Simulation summary

Q: What does r2SCAN give for tetragonal CuInSe$_{2}$ [P$\bar{4}$m2, tetragonal] ((001) plane strained biaxially by -3%)?
A: The average volume per atom is 24.0 A^3/atom.
Experimentally, unstrained CuInSe2 (I-42d) has a volume of 24.24 Å³/atom (diffraction).

Task: estimate the PBEsol result for monoclinic Cs$_{2}$Pb$_{2}$Se$_{4}$Sr [C2/m, monoclinic].
Answer: average volume per atom 35.3 A^3/atom

Q: What does PBEsol give for orthorhombic BaMg$_{2}$O$_{3}$ [Immm, orthorhombic]?
A: The average volume per atom is 13.2 A^3/atom.

Q: What does r2SCAN give for orthorhombic C$_{2}$HfN$_{2}$Ti$_{3}$ [Pmmm, orthorhombic]?
A: The average volume per atom is 10.4 A^3/atom.

Q: What does PET-OMAD-S (machine-learned potential) give for hexagonal Al$_{3}$CuY$_{3}$Zn$_{2}$ [P$\bar{6}$2m, hexagonal]?
A: The average volume per atom is 19.2 A^3/atom.

Q: What does r2SCAN+rVV10 give for monoclinic MoN$_{3}$Ti$_{2}$Zr$_{6}$ [C2/m, monoclinic]?
A: The average volume per atom is 16.7 A^3/atom.

Task: estimate the BLYP result for trigonal ordered Hf$_{0.75}$Ti$_{0.25}$P [P3m1, trigonal] (2.5 GPa).
Answer: average volume per atom 18.0 A^3/atom

Task: estimate the HISS result for tetragonal HfNiTi$_{2}$ [P4/mmm, tetragonal].
Answer: average volume per atom 16.4 A^3/atom

Q: What does r2SCAN give for monoclinic BrCs$_{5}$F$_{3}$H [Cm, monoclinic]?
A: The average volume per atom is 32.2 A^3/atom.

Task: estimate the r2SCAN result for monoclinic BiLaNa$_{2}$S$_{4}$ [P2/m, monoclinic] (+1.5% uniaxial deformation along [100]).
Answer: average volume per atom 24.9 A^3/atom

Task: estimate the LDA result for tetragonal CuIr$_{2}$Ta [P4/mmm, tetragonal].
Answer: average volume per atom 13.9 A^3/atom

Q: What does PBEsol give for trigonal In$_{3}$Na$_{3}$S$_{5}$Se [P31m, trigonal] (2 GPa)?
A: The average volume per atom is 20.6 A^3/atom.

Q: What does MACE-MPA-0+D3(BJ) (machine-learned potential) give for rhombohedral Cd$_{3}$Se$_{7}$Zn$_{4}$ [R3m, rhombohedral]?
A: The average volume per atom is 25.3 A^3/atom.

Task: estimate the r2SCAN result for orthorhombic Pb$_{2}$SSe$_{3}$Sn$_{2}$ [Pmm2, orthorhombic] (-1.5% uniaxial deformation along [010]).
Answer: average volume per atom 27.6 A^3/atom

Q: What does HSE06+D3 give for Al2S2IBr [Cm]?
A: The average volume per atom is 30.0 A^3/atom.

Q: What does HISS give for tetragonal AlAs$_{4}$GaMgSn [I$\bar{4}$, tetragonal]?
A: The average volume per atom is 24.8 A^3/atom.

Task: estimate the HISS result for tetragonal MgNb$_{2}$Ni$_{3}$ [P4/mmm, tetragonal].
Answer: average volume per atom 13.7 A^3/atom

Task: estimate the r2SCAN result for monoclinic CdHgMgTe$_{4}$Zn [Pm, monoclinic].
Answer: average volume per atom 33.2 A^3/atom

Q: What does HSE06 give for triclinic Al$_{9}$NiTi$_{2}$ [P$\bar{1}$, triclinic]?
A: The average volume per atom is 15.4 A^3/atom.

Q: What does PBEsol give for hexagonal Lu$_{3}$ScZr$_{2}$ [P$\bar{6}$2m, hexagonal]?
A: The average volume per atom is 24.8 A^3/atom.

Task: estimate the PET-OMat-S (machine-learned potential) result for orthorhombic CoMnNi$_{4}$ [Pmm2, orthorhombic] (5 GPa).
Answer: average volume per atom 10.5 A^3/atom

Task: estimate the PET-OMAD-S (machine-learned potential) result for B3 MgTe ((111) plane strained biaxially by -3%).
Answer: average volume per atom 32.2 A^3/atom
When unstrained MgTe (P63mc) is measured, the volume is 32.42 Å³/atom (diffraction).

Task: estimate the PBEsol result for monoclinic S$_{2}$SeSn$_{5}$Te$_{2}$ [C2/m, monoclinic].
Answer: average volume per atom 27.0 A^3/atom

Q: What does r2SCAN give for monoclinic Al$_{2}$InNSb$_{2}$ [Cm, monoclinic]?
A: The average volume per atom is 22.9 A^3/atom.